Sr<sub>6</sub>La<sub>2</sub>Al<sub>4</sub>O<sub>15</sub> in Cc, no. 9 (temperature: 300) was studied in Boltzmann equation in PET-MAD, on a structure that the potential relaxed and DFT didn't, where its Tr(κ<sub>L</sub>)/3 at 300 K (BTE, ML interatomic potential) equals 0.97 W/m-K, its smallest principal value of the MLIP-based BTE lattice thermal conductivity tensor at 300 K equals 0.88 W/m-K, its κ<sub>L</sub>,max/κ<sub>L</sub>,min at 300 K (MLIP, BTE) equals 1.18, its isotopically pure mean κ<sub>L</sub> at 300 K (MLIP, BTE) equals 0.97 W/m-K, its average fractional linewidth Γ/ω at T = 300 K from the phonon BTE with an ML potential equals 5.02 % and its proportion of lattice thermal conductivity due to interband phonon tunnelling at 300 K (Boltzmann transport, machine-learned interatomic potential) equals 66.08 %. Cs<sub>2</sub>SnTe<sub>3</sub> in Cmce, no. 64 (temperature: 300) was studied in Boltzmann equation in PET-MAD, on a structure that the potential relaxed and DFT didn't, where its Tr(κ<sub>L</sub>)/3 at 300 K (BTE, ML interatomic potential) equals 0.34 W/m-K, its κ<sub>ph</sub> at 300 K along the most thermally conductive direction, from the BTE using a machine learning potential (MLP) equals 0.39 W/m-K, its smallest principal value of the MLIP-based BTE lattice thermal conductivity tensor at 300 K equals 0.30 W/m-K, its κ<sub>L</sub>,max/κ<sub>L</sub>,min at 300 K (MLIP, BTE) equals 1.30, its isotopically pure mean κ<sub>L</sub> at 300 K (MLIP, BTE) equals 0.34 W/m-K and its average fractional linewidth Γ/ω at T = 300 K from the phonon BTE with an ML potential equals 4.59 %. AlGeO<sub>3</sub> in P-31m, no. 162 (temperature: 300) was studied in Boltzmann equation in PET-MAD, on a structure that the potential relaxed and DFT didn't, where its Tr(κ<sub>L</sub>)/3 at 300 K (BTE, ML interatomic potential) equals 35.34 W/m-K, its κ<sub>ph</sub> at 300 K along the most thermally conductive direction, from the BTE using a machine learning potential (MLP) equals 40.49 W/m-K, its smallest principal value of the MLIP-based BTE lattice thermal conductivity tensor at 300 K equals 25.04 W/m-K, its κ<sub>L</sub>,max/κ<sub>L</sub>,min at 300 K (MLIP, BTE) equals 1.62, its isotopically pure mean κ<sub>L</sub> at 300 K (MLIP, BTE) equals 36.61 W/m-K and its average fractional linewidth Γ/ω at T = 300 K from the phonon BTE with an ML potential equals 0.66 %. Within Boltzmann equation in PET-MAD, on a structure that the potential relaxed and DFT didn't, CuInTe<sub>2</sub> in I-42d, no. 122 (temperature: 300) is found to have a Tr(κ<sub>L</sub>)/3 at 300 K (BTE, ML interatomic potential) of 8.52 W/m-K, a κ<sub>ph</sub> at 300 K along the most thermally conductive direction, from the BTE using a machine learning potential (MLP) of 8.66 W/m-K, a smallest principal value of the MLIP-based BTE lattice thermal conductivity tensor at 300 K of 8.26 W/m-K, a κ<sub>L</sub>,max/κ<sub>L</sub>,min at 300 K (MLIP, BTE) of 1.05, an isotopically pure mean κ<sub>L</sub> at 300 K (MLIP, BTE) of 8.64 W/m-K and an average fractional linewidth Γ/ω at T = 300 K from the phonon BTE with an ML potential of 1.37 %. When CuInTe2 (I-42d) is measured, the thermal conductivity is 5.9 W/(m K) (300 K, less the electrons' part, lattice part). CuCoO<sub>2</sub> in R-3m, no. 166 (temperature: 300) was studied in Boltzmann equation in PET-MAD, on a structure that the potential relaxed and DFT didn't, where its Tr(κ<sub>L</sub>)/3 at 300 K (BTE, ML interatomic potential) equals 104.67 W/m-K, its κ<sub>ph</sub> at 300 K along the most thermally conductive direction, from the BTE using a machine learning potential (MLP) equals 111.65 W/m-K, its smallest principal value of the MLIP-based BTE lattice thermal conductivity tensor at 300 K equals 101.19 W/m-K, its κ<sub>L</sub>,max/κ<sub>L</sub>,min at 300 K (MLIP, BTE) equals 1.10, its isotopically pure mean κ<sub>L</sub> at 300 K (MLIP, BTE) equals 107.71 W/m-K and its average fractional linewidth Γ/ω at T = 300 K from the phonon BTE with an ML potential equals 1.13 %. Within Boltzmann equation in PET-MAD, on a structure that the potential relaxed and DFT didn't, CaPt3O6 in Cmmm (temperature: 300) is found to have a Tr(κ<sub>L</sub>)/3 at 300 K (BTE, ML interatomic potential) of 44.50 W/m-K, a κ<sub>ph</sub> at 300 K along the most thermally conductive direction, from the BTE using a machine learning potential (MLP) of 53.87 W/m-K, a smallest principal value of the MLIP-based BTE lattice thermal conductivity tensor at 300 K of 34.02 W/m-K, a κ<sub>L</sub>,max/κ<sub>L</sub>,min at 300 K (MLIP, BTE) of 1.58, an isotopically pure mean κ<sub>L</sub> at 300 K (MLIP, BTE) of 45.13 W/m-K and an average fractional linewidth Γ/ω at T = 300 K from the phonon BTE with an ML potential of 0.61 %. Within Boltzmann equation in PET-MAD, on a structure that the potential relaxed and DFT didn't, BeGaBSe4 in I-4 (temperature: 300) is found to have a Tr(κ<sub>L</sub>)/3 at 300 K (BTE, ML interatomic potential) of 15.04 W/m-K, a κ<sub>ph</sub> at 300 K along the most thermally conductive direction, from the BTE using a machine learning potential (MLP) of 18.06 W/m-K, a smallest principal value of the MLIP-based BTE lattice thermal conductivity tensor at 300 K of 13.53 W/m-K, a κ<sub>L</sub>,max/κ<sub>L</sub>,min at 300 K (MLIP, BTE) of 1.33, an isotopically pure mean κ<sub>L</sub> at 300 K (MLIP, BTE) of 15.87 W/m-K and an average fractional linewidth Γ/ω at T = 300 K from the phonon BTE with an ML potential of 0.54 %. Within Boltzmann equation in PET-MAD, on a structure that the potential relaxed and DFT didn't, MgS in F-43m, no. 216 (temperature: 300, grain: 20) is found to have a Tr(κ<sub>L</sub>)/3 at 300 K (BTE, ML interatomic potential) of 47.08 W/m-K, a κ<sub>ph</sub> at 300 K along the most thermally conductive direction, from the BTE using a machine learning potential (MLP) of 47.08 W/m-K, a smallest principal value of the MLIP-based BTE lattice thermal conductivity tensor at 300 K of 47.08 W/m-K, a κ<sub>L</sub>,max/κ<sub>L</sub>,min at 300 K (MLIP, BTE) of 1.00, an isotopically pure mean κ<sub>L</sub> at 300 K (MLIP, BTE) of 50.03 W/m-K and an average fractional linewidth Γ/ω at T = 300 K from the phonon BTE with an ML potential of 0.57 %. BeSi<sub>2</sub>S in R3m, no. 160 (temperature: 300, grain: 20) was studied in Boltzmann equation in PET-MAD, on a structure that the potential relaxed and DFT didn't, where its Tr(κ<sub>L</sub>)/3 at 300 K (BTE, ML interatomic potential) equals 35.98 W/m-K, its κ<sub>ph</sub> at 300 K along the most thermally conductive direction, from the BTE using a machine learning potential (MLP) equals 37.53 W/m-K, its smallest principal value of the MLIP-based BTE lattice thermal conductivity tensor at 300 K equals 32.90 W/m-K, its κ<sub>L</sub>,max/κ<sub>L</sub>,min at 300 K (MLIP, BTE) equals 1.14, its isotopically pure mean κ<sub>L</sub> at 300 K (MLIP, BTE) equals 36.88 W/m-K and its average fractional linewidth Γ/ω at T = 300 K from the phonon BTE with an ML potential equals 0.80 %. TiPtSi in F-43m, no. 216 (temperature: 300) was studied in Boltzmann equation in PET-MAD, on a structure that the potential relaxed and DFT didn't, where its Tr(κ<sub>L</sub>)/3 at 300 K (BTE, ML interatomic potential) equals 36.96 W/m-K, its κ<sub>ph</sub> at 300 K along the most thermally conductive direction, from the BTE using a machine learning potential (MLP) equals 36.96 W/m-K, its smallest principal value of the MLIP-based BTE lattice thermal conductivity tensor at 300 K equals 36.96 W/m-K, its κ<sub>L</sub>,max/κ<sub>L</sub>,min at 300 K (MLIP, BTE) equals 1.00, its isotopically pure mean κ<sub>L</sub> at 300 K (MLIP, BTE) equals 38.35 W/m-K and its average fractional linewidth Γ/ω at T = 300 K from the phonon BTE with an ML potential equals 0.39 %. Cd2Sn3O8 in C2/m (temperature: 300) was studied in Boltzmann equation in PET-MAD, on a structure that the potential relaxed and DFT didn't, where its Tr(κ<sub>L</sub>)/3 at 300 K (BTE, ML interatomic potential) equals 8.33 W/m-K, its κ<sub>ph</sub> at 300 K along the most thermally conductive direction, from the BTE using a machine learning potential (MLP) equals 10.67 W/m-K, its smallest principal value of the MLIP-based BTE lattice thermal conductivity tensor at 300 K equals 5.65 W/m-K, its κ<sub>L</sub>,max/κ<sub>L</sub>,min at 300 K (MLIP, BTE) equals 1.89, its isotopically pure mean κ<sub>L</sub> at 300 K (MLIP, BTE) equals 8.45 W/m-K and its average fractional linewidth Γ/ω at T = 300 K from the phonon BTE with an ML potential equals 1.70 %. HgHfTeO<sub>6</sub> in Pna2<sub>1</sub>, no. 33 (temperature: 300) was studied in Boltzmann equation in PET-MAD, on a structure that the potential relaxed and DFT didn't, where its Tr(κ<sub>L</sub>)/3 at 300 K (BTE, ML interatomic potential) equals 2.11 W/m-K, its isotopically pure mean κ<sub>L</sub> at 300 K (MLIP, BTE) equals 2.12 W/m-K, its average fractional linewidth Γ/ω at T = 300 K from the phonon BTE with an ML potential equals 2.48 %, its proportion of lattice thermal conductivity due to interband phonon tunnelling at 300 K (Boltzmann transport, machine-learned interatomic potential) equals 17.84 %, its MLIP-BTE ratio of four-phonon to total scattering for heat-conducting modes at T = 300 K equals 7.7 % and its phonon mean free path at 50% cumulative lattice thermal conductivity at 300 K (BTE, machine-learning potential) equals 6.1 nm.